Simulation summary

r²SCAN predicts that Ti₂AlN (R-3m) has a volume of 13.2 Å³ per atom. PET-OMAD-S (machine-learned potential) predicts that Sr₃CuAg₂As₃ (R32) ((10-10)-plane biaxial strain: -2%) has a volume of 23.0 Å³ per atom. r²SCAN+SOC predicts that SrYSi4 (I-4m2) has a volume of 21.2 Å³ per atom. GGA-PBEsol predicts that HfIrGa (F-43m) has a volume of 19.0 Å³ per atom. PET-OMat-S (machine-learned potential) gives Zr₂CS MAX phase a volume of 15.5 Å³ per atom. Measurements on it find a volume of 15.12 Å³/atom (diffraction). HSE predicts that Si₇C (Pmm2) (+2.4% strain applied along the [010] axis) (remark: doubtful: the run may have ended in a false, metastable or unconverged electronic or spin state) has a volume of 17.3 Å³ per atom. r²SCAN predicts that LuScZnIn (I4/mmm) ((110)-plane biaxial strain: -1.5%) has a volume of 21.2 Å³ per atom. GGA-PBEsol predicts that SnGe₄Se₄Te (R3m) ((0001)-plane biaxial strain: -1.5%) (remark: doubtful: it relaxed to a cell whose proportions differ from the given one's by over 8%) has a volume of 23.3 Å³ per atom. rVV10 gives As₂Te₅ (C2/m) a volume of 32.6 Å³ per atom. r²SCAN gives MgCd₅Pt₄Au₂ (I4/mmm) a volume of 17.3 Å³ per atom. LDA predicts that SrAg₂S₂ (P-3m1) has a volume of 20.7 Å³ per atom. r²SCAN+D3(BJ) gives GaIn₄BAs₆ (Cm) a volume of 24.4 Å³ per atom. GGA-PBEsol gives CaSe₃ (Aea2) a volume of 24.8 Å³ per atom. PET-OMat-S (machine-learned potential) gives CsNa2SbSe2S2 (Fmm2) a volume of 32.8 Å³ per atom. r²SCAN gives Ir₄Co (R-3m) a volume of 13.7 Å³ per atom. r²SCAN predicts that Sc₃As₂S (P-3m1) ((0001)-plane biaxial strain: +1.2%) has a volume of 19.9 Å³ per atom.